1. orthorhombic CrB (space group Cmcm): r²SCAN (remark: without LO-TO splitting) highest Γ-point phonon frequency 827 1/cm
2. AlRuF6 (space group R-3): r²SCAN (remark: without LO-TO splitting) highest Γ-point phonon frequency 659 1/cm
3. KCu2NbS4 (space group Ama2): r²SCAN (remark: without LO-TO splitting) highest Γ-point phonon frequency 445 1/cm
4. orthorhombic MoN2F5 (space group Immm): r2SCAN+U+rVV10 (remark: without LO-TO splitting) highest Γ-point phonon frequency 2413 1/cm
5. rock-salt SrS (space group Fm-3m): r2SCAN+rVV10 (remark: without LO-TO splitting) highest Γ-point phonon frequency 191 1/cm [experiment: zone-centre TO phonon 185 cm⁻¹]
6. orthorhombic CoPd2Te2 (space group Ibam): r²SCAN (remark: without LO-TO splitting) highest Γ-point phonon frequency 295 1/cm
7. monoclinic Sr2TiMoO6 (space group C2/m): r2SCAN+U (remark: has imaginary modes; without LO-TO splitting) highest Γ-point phonon frequency 811 1/cm
8. Cd2OS (space group Cmc21): r²SCAN (remark: without LO-TO splitting) highest Γ-point phonon frequency 466 1/cm
9. 2H-AuAlO2 (space group P63/mmc): r²SCAN (remark: without LO-TO splitting) highest Γ-point phonon frequency 797 1/cm
10. orthorhombic SrHgGeSe4 (space group Ama2): r2SCAN+rVV10 (remark: without LO-TO splitting) highest Γ-point phonon frequency 297 1/cm
11. A-type Pr2O3: r²SCAN (remark: without LO-TO splitting) highest Γ-point phonon frequency 455 1/cm [experiment: highest zone-centre phonon 413 cm⁻¹ (single crystal, Raman spectroscopy)]
12. Ba2CuGe2O7 (space group P-421m): r²SCAN (remark: without LO-TO splitting) highest Γ-point phonon frequency 821 1/cm [experiment: highest zone-centre phonon 844 cm⁻¹ (single crystal, 7 K, polarized infrared reflectivity)]